Calculated properties

SevenNet-0 (machine-learned potential) run on RuHfPb2O6 (I4mm) finished: volume per atom = 14 Å³ per atom
PBE run on Al8Cu4AgIr3 (Cm), -1% biaxial strain in the (100) plane finished: volume per atom = 15 Å³ per atom
CHGNet 0.3.0 (machine-learned potential) run on Au5Ca (F-43m), -3% biaxial strain in the (111) plane finished: volume per atom = 20 Å³ per atom
PBE run on TiSnBa2O6 (Fm-3m), -1% biaxial strain in the (001) plane finished: volume per atom = 14 Å³ per atom
PBEsol run on Mg2SnO4 (magnesium orthostannate) (Pbam) finished: volume per atom = 11 Å³ per atom
rev-vdW-DF2 run on Pd (Fm-3m) finished: volume per atom = 15 Å³ per atom [measured: volume 14.75 Å³/atom (diffraction)]
SCAN run on NiCo3Si8 (I4/mmm) finished: volume per atom = 12 Å³ per atom
SevenNet-l3i5 (machine-learned potential) run on Nb3Ti3C4Si2 (P3m1) finished: volume per atom = 13 Å³ per atom